Calculated properties

According to DFT (PBE), TaSbO5 (space group Pm) (+2.4% uniaxial strain along [010]) (remark: without LO-TO splitting) has a top zone-centre optical mode of 857 cm^-1. At the PET-OMat-S (machine-learned potential) level, Co2IrNiAs2 (space group P-62m, #189) (remark: without LO-TO splitting) shows a top zone-centre optical mode of 295 cm^-1. At the PET-MAD-S 1.6 (machine-learned potential) level, NaLiNb2O4 (space group P-3m1, #164) (remark: without LO-TO splitting) shows a top zone-centre optical mode of 652 cm^-1. At the DFT (PBEsol) level, RuRh2Ni (space group P3m1, #156) (remark: without LO-TO splitting) shows a top zone-centre optical mode of 278 cm^-1. At the PET-OMat-S+D3(BJ) (machine-learned potential) level, beta-CuCl ([1-100] axis strained uniaxially by -1%) (remark: without LO-TO splitting) shows a top zone-centre optical mode of 277 cm^-1. As measured, unstrained CuCl (F-43m) has a highest zone-centre phonon of 173 cm⁻¹ (single crystal, 80 K, Raman). At the PET-OMat-S (machine-learned potential) level, GeZrN2 (space group P4/mmm, #123) (remark: without LO-TO splitting) shows a top zone-centre optical mode of 425 cm^-1. According to MACE-MPA-0 (machine-learned potential), BaReSbBi (space group I4/mmm, #139) (remark: without LO-TO splitting) has a top zone-centre optical mode of 136 cm^-1. At the r2SCAN+D3(BJ) level, ScIn2GaO6 (space group R3, #146) (remark: without LO-TO splitting) shows a top zone-centre optical mode of 645 cm^-1. According to DFT (PBEsol), Na2MgSe2 (space group Ibam) (remark: without LO-TO splitting) has a top zone-centre optical mode of 356 cm^-1. According to DFT (PBE), vacancy-ordered double perovskite Cs2TiCl6 (external pressure of 1.5 GPa) (remark: without LO-TO splitting) has a top zone-centre optical mode of 320 cm^-1. According to DFT (PBE), Ti2CdPb (space group Pmmm) (+1.5% biaxial strain in the (001) plane, other dimensions held) (remark: without LO-TO splitting) has a top zone-centre optical mode of 202 cm^-1. At the PET-OMAD-S (machine-learned potential) level, PtAgRu3 (space group R3m, #160) (remark: without LO-TO splitting) shows a top zone-centre optical mode of 266 cm^-1. At the DFT (PBEsol) level, cubic perovskite BaTiO3 ((001) in-plane biaxial strain of -1.6%) (remark: without LO-TO splitting) shows a top zone-centre optical mode of 493 cm^-1. Experimentally, unstrained BaTiO3 (tetragonal perovskite, P4mm) has a highest zone-centre phonon of 520 cm⁻¹ (powder, 300 K, Raman spectroscopy). According to DFT (PBEsol), In2SbAlN4 (space group I-4, #82) (remark: without LO-TO splitting) has a top zone-centre optical mode of 609 cm^-1. At the MACE-MPA-0 (machine-learned potential) level, V2CrO6 (space group I-42m, #121) (remark: without LO-TO splitting) shows a top zone-centre optical mode of 911 cm^-1. According to SevenNet-0 (machine-learned potential), MgAlCH (space group P4/mmm, #123) (ε = +1.5% along [110], all other strain components zero) (remark: doubtful: it relaxed to a cell whose proportions differ from the given one's by over 8%; without LO-TO splitting) has a top zone-centre optical mode of 1124 cm^-1. According to PET-OMat-S (machine-learned potential), FeRhPdNi (space group Pmmm) (remark: without LO-TO splitting) has a top zone-centre optical mode of 231 cm^-1. According to MACE-MPA-0 (machine-learned potential), KLiTi4O8 (space group F-43m, #216) (remark: without LO-TO splitting) has a top zone-centre optical mode of 700 cm^-1. At the DFT-LDA level, Cd3CSe (space group Pmmm) (remark: without LO-TO splitting) shows a top zone-centre optical mode of 727 cm^-1. At the revPBE+D3(BJ) level, t-Se (remark: without LO-TO splitting) shows a top zone-centre optical mode of 203 cm^-1. When it is measured, the highest zone-centre phonon is 236 cm⁻¹ (chain-structured selenium, powder, Raman spectroscopy). At the PET-MAD-S 1.6+D3(BJ) (machine-learned potential) level, stannite CuZn2InSe4 (external pressure of 1.5 GPa) (remark: without LO-TO splitting) shows a top zone-centre optical mode of 230 cm^-1. At the CHGNet 0.3.0 (machine-learned potential) level, MnRuO3 (space group R3c, #161) (remark: without LO-TO splitting) shows a top zone-centre optical mode of 496 cm^-1. At the DFT (PBEsol) level, HgZnS2 (space group P3m1, #156) (same cell size and shape as HgZnSe2) (remark: without LO-TO splitting) shows a top zone-centre optical mode of 259 cm^-1. At the PET-OMAD-S (machine-learned potential) level, LiVO2 (space group R-3m, #166) ([0001] axis strained uniaxially by -3%) (remark: without LO-TO splitting) shows a top zone-centre optical mode of 613 cm^-1. According to SevenNet-l3i5 (machine-learned potential), PbGe3 (space group P-4m2, #115) (remark: without LO-TO splitting) has a top zone-centre optical mode of 214 cm^-1. At the PBE+D3(BJ) level, InS (space group C2/m, #12) (same cell size and shape as InSe) (remark: without LO-TO splitting) shows a top zone-centre optical mode of 272 cm^-1. Experimentally, unstrained InS (Pnnm) has a highest zone-centre phonon of 317.6 cm⁻¹ (single crystal, 300 K, Raman scattering). At the PET-OMat-S (machine-learned potential) level, AgCu2Al2 (space group R3m, #160) (remark: without LO-TO splitting) shows a top zone-centre optical mode of 308 cm^-1. According to PET-MAD-S 1.6 (machine-learned potential), WMoO6 (space group P21, #4) ((001) in-plane biaxial strain of +0.8%) (remark: without LO-TO splitting) has a top zone-centre optical mode of 992 cm^-1. According to MACE-MPA-0+D3(BJ) (machine-learned potential), Al4PAsSb2 (space group Cm, #8) ((100) in-plane biaxial strain of -1%) (remark: without LO-TO splitting) has a top zone-centre optical mode of 422 cm^-1. According to Stillinger-Weber (force field), HgZn2S2Se (space group P3m1, #156) (remark: without LO-TO splitting) has a top zone-centre optical mode of 433 cm^-1. At the DFT-LDA level, AgBr (space group Fm-3m) (remark: without LO-TO splitting) shows a top zone-centre optical mode of 98 cm^-1. Experimentally, it has a highest zone-centre phonon of 79 cm⁻¹ (290 K, far-infrared reflection). According to SevenNet-0 (machine-learned potential), WMnFe4 (space group P63mc, #186) (remark: without LO-TO splitting) has a top zone-centre optical mode of 398 cm^-1.